DFT results

Calculations on ordered GaAl<sub>0.5</sub>In<sub>0.5</sub>O<sub>3</sub> (R3) with HSE06@PBE yield a calculated E<sub>g</sub> of 4.4 eV.
With DFT (LDA), we obtain for a slab cut parallel to the (001) plane of Ba<sub>2</sub>SnO<sub>4</sub> (ca. 13 Å thick, outermost barium exchanged for lead) a calculated E<sub>g</sub> of 2.4 eV.
Calculations on the (110) surface of Hf3TiCN3 (P4mm) (9.0 Å film) with DFT (PBE) yield a calculated E<sub>g</sub> of 0.0 eV.
With DFT (PBEsol), we obtain for an isolated sheet of In<sub>5</sub>GaTe<sub>3</sub>Se<sub>3</sub> a calculated E<sub>g</sub> of 1.6 eV.
With HSE03, we obtain for the (100) face of Ga<sub>3</sub>PAs<sub>2</sub> (Imm2) (d<sub>slab</sub> = 3.9 Å) a calculated E<sub>g</sub> of 2.2 eV.
With HSE06@PBE, we obtain for the (110) surface of AlN (F-43m) (10.8 Å film) a calculated E<sub>g</sub> of 3.9 eV. When bulk AlN (zinc blende, F-43m) is measured, the band gap is 5.34 eV (indirect).
With WC, we obtain for the (0001) face of Sc<sub>3</sub>Cd (P6<sub>3</sub>/mmc) (d<sub>slab</sub> = 7.8 Å) a calculated E<sub>g</sub> of 0.0 eV.
Calculations on Pt<sub>2</sub>Co<sub>3</sub>Ni<sub>3</sub> (C2/m) with DFT (PBEsol) yield a calculated E<sub>g</sub> of 0.0 eV.
With HSE06@PBE, we obtain for a slab cut parallel to the (11-20) plane of ordered In<sub>0.5</sub>Ga<sub>0.5</sub>P<sub>0.5</sub>As<sub>0.5</sub> (~8 Å thick, indexed on the ordered crystal's axes) a calculated E<sub>g</sub> of 2.1 eV.
With vdW-DF-cx, we obtain for an isolated sheet of In<sub>3</sub>Se<sub>2</sub>S (Cm) (2 monolayers) a calculated E<sub>g</sub> of 1.1 eV.
With PW91, we obtain for Al5SbPAs3 (Cm) a calculated E<sub>g</sub> of 1.0 eV.
Calculations on the (11-20) face of PbSb2O6-type CaSb<sub>2</sub>O<sub>6</sub> (P-31m) (d<sub>slab</sub> = 7.9 Å) with HSE06@PBE yield a calculated E<sub>g</sub> of 3.4 eV. In experiments on bulk CaSb2O6 (layered structure, P-31m), the band gap is 3.6 eV.
With DFT (PBEsol), we obtain for CsCdBr3 (P63/mmc) a calculated E<sub>g</sub> of 2.8 eV. Experimentally, CsCdBr3 (P63/mmc) has an optical gap of 4.1 eV (experimental value quoted from earlier work).
With DFT (r2SCAN), we obtain for ordered Ta<sub>0.5</sub>Nb<sub>0.5</sub>N (Imm2) a calculated E<sub>g</sub> of 0.6 eV.
With vdW-DF-C09, we obtain for the (001) surface of CrB-type NbB (Cmcm) (7.9 Å film) a calculated E<sub>g</sub> of 0.0 eV. Experimentally, bulk NbB (B_f, Cmcm) has a band gap of 0 eV (a metal, no gap).
With DFT (LDA), we obtain for the (10-10) face of wurtzite LiCl (d<sub>slab</sub> = 3.4 Å) a calculated E<sub>g</sub> of 5.9 eV. Experiment gives bulk LiCl (NaCl structure, Fm-3m) a band gap of 9.5 eV (approximate value).
Calculations on Ba<sub>2</sub>BiSbO<sub>4</sub>Cl<sub>2</sub> (Amm2) with HSE03 yield a calculated E<sub>g</sub> of 3.9 eV.
With PBE0@PBE, we obtain for an isolated sheet of Janus SnSSe (2 monolayers) a calculated E<sub>g</sub> of 2.1 eV. Experiment gives SnSSe (alloy, P-3m1) a band gap of 1.59 eV (nanostructure, diffuse reflectance).
With HSE06@PBE, we obtain for Hf<sub>2</sub>ZrS<sub>6</sub> (R-3) a calculated E<sub>g</sub> of 1.7 eV.
With r²SCAN+rVV10, we obtain for an isolated sheet of α-SnS (1-layer slab) a calculated E<sub>g</sub> of 1.9 eV. In the lab, SnS (Pnma) shows an optical gap of 1.41 eV (film, 4 layers, 1.8 nm, optical absorbance).
With hybrid DFT (HSE06), we obtain for YSc<sub>2</sub>N<sub>3</sub> (I4/mmm) a calculated E<sub>g</sub> of 0.9 eV.
Calculations on ordered AlP<sub>0.75</sub>As<sub>0.25</sub> (Cm) with PBE0@PBE yield a calculated E<sub>g</sub> of 2.8 eV.
Calculations on the (11-20) face of ordered Cd<sub>0.5</sub>Zn<sub>0.5</sub>Se<sub>0.5</sub>Te<sub>0.5</sub> (R3m) (d<sub>slab</sub> = 4.3 Å) with hybrid DFT (HSE06) yield a calculated E<sub>g</sub> of 3.0 eV.
Calculations on an isolated sheet of InTe (P6<sub>3</sub>/mmc) (3 monolayers) with HSE06@PBE yield a calculated E<sub>g</sub> of 1.1 eV. In experiments on InTe (P63/mmc), the band gap is 2.1 eV (film, 1 layer, scanning tunnelling spectroscopy).
With PBE0@PBE, we obtain for GaAl2As2Sb (Imm2) a calculated E<sub>g</sub> of 2.3 eV.
With HSE06@PBE, we obtain for the (110) face of ordered Sn<sub>0.5</sub>Si<sub>0.5</sub>O<sub>2</sub> (I4<sub>1</sub>/amd) (d<sub>slab</sub> = 11.6 Å) a calculated E<sub>g</sub> of 3.4 eV.
Calculations on ordered CdS<sub>0.5</sub>Te<sub>0.125</sub>Se<sub>0.375</sub> (P3m1) with DFT (PBE) yield a calculated E<sub>g</sub> of 0.5 eV.
Calculations on Ce (Fm-3m) with DFT (PBEsol) yield a calculated E<sub>g</sub> of 0.0 eV. In experiments on Ce (γ, cubic), the band gap is 0 eV (metallic, no gap).
With HSE06@PBE, we obtain for sinoite (Si<sub>2</sub>N<sub>2</sub>O) a calculated E<sub>g</sub> of 6.5 eV.
Calculations on the (11-20) face of ordered Sn<sub>0.25</sub>Si<sub>0.75</sub>C (P3m1) (d<sub>slab</sub> = 4.8 Å) with DFT (LDA) yield a calculated E<sub>g</sub> of 0.0 eV.
Calculations on tetragonal BaTiO3 (P4mm) with DFT (PBE) yield a calculated E<sub>g</sub> of 1.8 eV. In the lab, it shows a band gap of 3.2 eV.
Calculations on SiC (P-6m2) with PBE0@PBE yield a calculated E<sub>g</sub> of 3.0 eV. When SiC (4H, P63mc) is measured, the band gap is 3.26 eV (below 5 K).